orthorhombic NiGaAlO4 [Imma]
functional: r²SCAN
largest atomic moment: 1.63 μB
magnetisation: 0.00 T
lead of parallel spins over the best other order: -12 meV per magnetic atom

Li3Pd4Sb [I4/mmm]
functional: r2SCAN+rVV10
shear modulus: 30 GPa
Young's modulus: 83 GPa

CaAl2O4 [P21/c], (010) surface
functional: r²SCAN
surface energy: 1.5 J/m²

wurtz-stannite Ag2HgGeS4(230) surface [Pmn21]
functional: r2SCAN+rVV10
remark: perhaps lowered by a distortion
surface energy: 0.4 J/m²

T2-phase Ta5GeB2
functional: G₀W₀@r2SCAN
lifetime of electrons at 2 eV by G0W0: 13.2 fs
inelastic mean free path of electrons at 2 eV by G0W0: 6.2 nm
inelastic mean free path of electrons at 5 eV by G0W0: 0.8 nm
lifetime of holes at 2 eV by G0W0: 7.6 fs
inelastic mean free path of holes at 2 eV by G0W0: 1.5 nm

tetragonal Cd3BeSe4 [I-42m]
functional: r²SCAN
bulk modulus: 58 GPa

orthorhombic Sc4CP2 [Pbam], wavelength: 633, thickness: 10
functional: GGA-PBEsol
yellowness b*: -1
chroma C*: 2
share of sunlight that a flat surface absorbs: 61 %
transmittance of daylight through a film 10 nm thick: 36 %
width of the hyperbolic range of photon energy: 0.00 eV
contrast of the reflectance between polarisations at 633 nm: 14 points

monoclinic CaGeSe2(010) surface [Pm]
functional: r2SCAN+rVV10
surface energy: 0.6 J/m²

tetragonal TbNi2Si2(103) surface [I4/mmm], no spin
functional: r²SCAN
work function: 4.1 eV

trigonal FeTi3S6 [P-31c]
functional: r²SCAN
net moment: 0.0 μB per atom
measured: FeTi3S6 (phase not stated): saturation moment per atom = 0.21 μB (saturation moment, per intercalated metal atom)

Tl2BeCl4 [P21/m]
functional: HSE
least vertical distance from the electrons' band to the next, near its edge, in HSE06, up to 5 eV: 0.13 eV

argutite (GeO2)
functional: HSE
computed least direct gap: 3.65 eV
measured: band gap = 4.68 eV (rutile, 10 K, optical absorption)

L-Mg2NF
functional: derived from AMSET without the carriers' screening of phonons (r2SCAN's bands fitted to HSE06's, with spin-orbit coupling), and from the phonons' Boltzmann equation (r2SCAN+rVV10)
peak figure of merit with holes at 900 K for the lattice scaled from 300 K: 0.089

trigonal Mg2In2SeS4 [P-3m1]
functional: r2SCAN+rVV10
lattice thermal conductivity in its best direction at 300 K by the Boltzmann equation in r2SCAN: 9.02 W/(m K)

orthorhombic CaTiO3 [Pnma]
functional: r²SCAN
volume: 11 Å³ per atom
measured: volume = 11.17 Å³/atom (298 K, diffraction)

orthorhombic CaMgSn [Pnma]
functional: r²SCAN
mean absorption of a small sphere in water from 400 to 700 nm: 9.4 μm² per μm³

tetragonal W3Si4 [I4/mmm]
functional: r²SCAN
density: 11.46 g/cm³
energy above competing phases: -3 meV/atom
cohesive energy: 6.35 eV/atom
states at Fermi level: 0.15 per eV per atom

rhombohedral Zn2TeSe [R3m], temperature: 300
functional: GGA-PBEsol
lattice thermal conductivity along c at 300 K by the Boltzmann equation in PBEsol: 10.47 W/(m K)

face-centered cubic Al
functional: first-order quasi-harmonic phonons in HSE06 (with r2SCAN's k-mesh correction)
share of the positive part of the expansion at 300 K that modes with a negative Grüneisen parameter cancel, by HSE06: 0.00 %

monoclinic LaBiO4 [C2/c]
functional: derived from AMSET without the carriers' screening of phonons (r2SCAN's bands fitted to HSE06's, with spin-orbit coupling), and from the phonons' Boltzmann equation (r2SCAN)
peak figure of merit with electrons at 900 K for the lattice scaled from 300 K: 0.119

hexagonal Pd2Au3In3(10-11) surface [P-62m]
functional: r2SCAN+rVV10
surface energy: 1.2 J/m²

VAlB [Cmcm]
functional: r²SCAN
highest vibration at Γ, without the longitudinal shift: 850 cm⁻¹
lowest optical vibration: 244 cm⁻¹
root-mean-square frequency of the vibrations: 425 cm⁻¹

monoclinic Ca3ZnO4 [Cm], temperature: 300
functional: Boltzmann equation in PBEsol
mean width of the phonons, as a share of their frequency, at 300 K by the Boltzmann equation in PBEsol: 8.10 %

orthorhombic GdIrGe2 [Immm]
functional: r²SCAN
remark: the magnetic order is undecided
largest atomic moment: 7.09 μB
magnetisation: 0.00 T
size of the spin polarisation at Fermi level: 0.00 %
lead of parallel spins over the best other order: -7 meV per magnetic atom

rhombohedral ZnAlPSe [R3m], temperature: 300, mass of: Se, mass: 300.0
functional: Boltzmann equation in r2SCAN+rVV10, with Se's mass set to 300
share of the lattice thermal conductivity that is tunnelling between modes at 300 K by the Boltzmann equation in r2SCAN, with one element's mass changed: 0.33 %
share of the heat-carrying phonons' scattering that is by four-phonon collisions at 300 K by the Boltzmann equation in r2SCAN, with one element's mass changed: 13.8 %
free path beyond which half of the heat is carried at 300 K by the Boltzmann equation in r2SCAN, with one element's mass changed: 103.4 nm
lattice thermal conductivity along a at 300 K by the Boltzmann equation in r2SCAN, with one element's mass changed: 23.10 W/(m K)
lattice thermal conductivity along b at 300 K by the Boltzmann equation in r2SCAN, with one element's mass changed: 23.10 W/(m K)
lattice thermal conductivity along c at 300 K by the Boltzmann equation in r2SCAN, with one element's mass changed: 16.23 W/(m K)

Y5SiS4 [I4/m], (310) surface
functional: r²SCAN
work function: 2.6 eV

rhombohedral K3AuS2 [R-3c], temperature: 30
functional: r²SCAN
lattice thermal conductivity along c at 30 K by the Boltzmann equation in r2SCAN: 59.02 W/(m K)

monoclinic Zn2Sn2SbAs3 [C2]
functional: r2SCAN+rVV10, harmonic
lowest phonon among the waves that double the cell (negative if imaginary) by r2SCAN: 44 cm⁻¹
highest phonon at Γ without the LO shift by r2SCAN: 237 cm⁻¹
lowest optical phonon at Γ (negative if imaginary) by r2SCAN: 58 cm⁻¹
mean phonon frequency by r2SCAN: 150 cm⁻¹
zero-point energy by r2SCAN: 27.9 meV per atom
ratio of the lowest phonon gap's upper edge to its lower (1 if there is no gap) by r2SCAN: 1

hexagonal LiCaPb [P-6m2], wavelength: 633, thickness: 10
functional: r²SCAN
least plasma energy over polarisations: 2.60 eV
ratio of the second-greatest to the greatest of the three principal plasma energies: 0.98
reflectance at 633 nm: 45 %
plasmonic quality −ε1/ε2 at 633 nm: 0.00
lightness L*: 76
redness a*: -7

tetragonal Th2Pd [I4/mcm]
functional: r²SCAN
shear modulus: 21 GPa
Young's modulus: 58 GPa

cubic In4SbAs3 [P-43m]
functional: r2SCAN+rVV10
bulk modulus: 56 GPa

tetragonal YZr2N3 [I4/mmm]
functional: isotropic Eliashberg theory in r2SCAN
superconducting temperature by isotropic Eliashberg theory in r2SCAN, with any correction for spin-orbit coupling: 8.2 K